Ga4Al3As7 (Cm), +1.2% biaxial strain in the (100) plane by LDA -> calculated direct band gap 0.820 eV
MgSnN2 (magnesium tin nitride) (P3m1), in the MgGeN2 lattice by HSE06 -> calculated direct band gap 1.506 eV; vs experimental value: unstrained MgSnN2 (alloy, Fm-3m): band gap = 2.3 eV
Ba2LaTaO6 (C2/m), +2% biaxial strain in the (001) plane, other dimensions held by PBEsol0 -> calculated direct band gap 5.776 eV
SnGeO2 (P4/nmm), +3% biaxial strain in the (001) plane by HSE06@PBE -> calculated direct band gap 2.552 eV